[SevenNet-l3i5 (machine-learned potential)] copper zinc tin sulfide (Cu2ZnSnS4) [Aem2, orthorhombic]: mean atomic volume = 21 Å³/atom; vs experimental value: Cu2ZnSnS4 (I-4): volume 20.02 Å³/atom (293 K, diffraction)
[PET-OMat-S (machine-learned potential)] L12 NiPt3 [Pm-3m]: mean atomic volume = 15 Å³/atom